Simulation summary

Compound, Space group, System, Theory, Volume per atom [Å3/atom], measured
Pt2Au, P-3m1, -, DFT (r2SCAN), 16.0, -
Ba3CaGa3, P63/mmc, -, DFT (r2SCAN), 33.9, -
Ba2O, R-3m, no spin, hybrid DFT (HSE06), 33.2, -
NiRhSn4, I422, -, DFT (r2SCAN), 19.2, -
Rb3BP2, C2/c, -, DFT (r2SCAN), 32.6, volume = 32.33 Å³/atom (diffraction)
In4Se, I4/m, -, HSE06+D3, 24.1, -
KNiGaF6, P312, -, r2SCAN+U, 14.9, -
ordered Hf0.875Ti0.125O2, P1, -, DFT (r2SCAN), 11.0, -